Formula	Space group	Case	Functional	Remark	Result	experiment
CdTe	-	+1.5% shear deformation between [110] and [001]	HSE06	-	theoretical minimum direct band gap 1.476 eV	unstrained CdTe (sphalerite, F-43m): band gap 1.5 eV (at Γ)
rhombohedral Ag2Cu3Ge	#166	-	PET-OMat-S (machine-learned potential)	-	ΔHf 0.00 eV/atom	-
ilmenite-type LiTaO3	#148	-	BLYP	doubtful: it includes the strain energy of another functional's geometry	ΔHf -2.86 eV/atom	LiTaO3 (rhombohedral, R3c): formation enthalpy -1416 kJ/mol (powder, 298 K, oxide melt solution calorimetry with thermochemical cycle)
NbCu2	P6/mmm	-	HSE06	-	DOS near EF (about ±0.4 eV) 0.307 states/eV per atom	-
WSSe	P3m1	-	TASK	-	theoretical electronic band gap 0.88 eV	WSSe (P3m1): optical gap 1.89 eV (film, 1 layer, 4 K, reflectance contrast and photoluminescence)
BiSb3STe5	Pm	+1.2% uniaxial strain along [001]	HSE06+D3(BJ)	-	theoretical electronic band gap 0.59 eV	-
tetragonal B2PAs	#115	ε_biax = -0.75% in the (100) plane	HSE06	-	unit cell dimension c 4.615 Å; density 4.277 g/cc; average nearest-neighbor distance 1.985 Å; d_min(As–first shell) 2.033 Å; longest center-to-vertex distance in the As coordination polyhedron 2.041 Å; ε⊥ (normal to the (100) plane) 0.202 %	-
triclinic Sb3AsNb4O16	#1	-	r2SCAN50+SOC	doubtful: the cell isn't fully relaxed	mean atomic volume 13.8 Å^3/atom	-
tetragonal Ag2Cu2TiTe4	#121	ε_biax = +0.75% in the (001) plane	r2SCAN	-	mean atomic volume 26.8 Å^3/atom	-
monoclinic Pb2CaSnTe4	#10	-	PBEsol	without LO-TO splitting	top zone-centre optical mode 170 1/cm	-
tetragonal Sr2AlO3H	#107	-	SevenNet-0 (machine-learned potential)	-	elastic stiffness constant C44 48.80 GPa; Poisson's ratio νH in the Hill approximation 0.259; polycrystalline longitudinal sound velocity 5.870 km/s; aggregate shear-wave velocity VS 3.349 km/s; ΘD (elastic) 466.2 K	-
tetragonal RbMgH2F	#123	-	PET-MAD-S 1.6 (machine-learned potential)	-	mean atomic volume 13.6 Å^3/atom	-